First-principles data

Compound  Space group  Case  Functional  Remark  Result  experiment
VBiNi2O6  Cmcm  -  r2SCAN  -  net magnetic moment μ 0.0 μB/atom  -
CrB-type HfAl  Cmcm  at 20 GPa  r2SCAN  -  V/N 17 Å³/atom  -
FeNi2O4  Fd-3m  +1.5% biaxial strain in the (001) plane  WC  doubtful  V/N 9 Å³/atom  -
LaSbSc2O6  R32  -  PBE  -  CBM effective mass 0.46 m₀  -
InTl2I3  Cmmm  at 1.5 GPa  WC  -  computed Eg^dir 1.021 eV  -
ZrAl2CaO6  R32  -  MACE-MPA-0 (machine-learned potential)  without LO-TO splitting  top zone-centre optical mode 767 1/cm  -
anatase TiO2  I41/amd  -1% uniaxial strain along [001]  revPBE  without LO-TO splitting  top zone-centre optical mode 592 1/cm  unstrained TiO2 (anatase, I41/amd): highest zone-centre phonon = 639 cm⁻¹ (powder, Raman)
ZnSnO2  P4mm  -  HSE06@PBE  -  computed band-gap energy 2.2 eV  -
GaAgPtMn  F-43m  -  r2SCAN+rVV10  -  computed band-gap energy 0.0 eV  -
Pb3Ag  Pm-3m  -  r2SCAN  -  average DOS within approximately ±0.2 eV of the Fermi level 0.568 states/eV per atom  -
B2NP  Cm  -0.75% biaxial strain in the (001) plane  GFN1-xTB (tight binding)  -  V/N 9 Å³/atom  -
PbInTe  R-3m  -  rev-vdW-DF2  -  formation energy 0.0 eV per atom  -
Zn3STe2  C222  -1.2% biaxial strain in the (001) plane  MACE-MPA-0 (machine-learned potential)  -  V/N 26 Å³/atom  -
cubic antiperovskite ZnNi3N  -  on the lattice of Ni3ZnC  rSCAN  -  net magnetic moment μ 0.0 μB/atom  -
CoTiGeSi3  C2  -  SevenNet-l3i5 (machine-learned potential)  -  lowest q = 0 optical phonon frequency ν_opt (minus sign if imaginary) 50.19 1/cm  -
Zn2Cd3S3Se2  Cm  -  Stillinger-Weber (force field)  without LO-TO splitting  top zone-centre optical mode 440 1/cm  -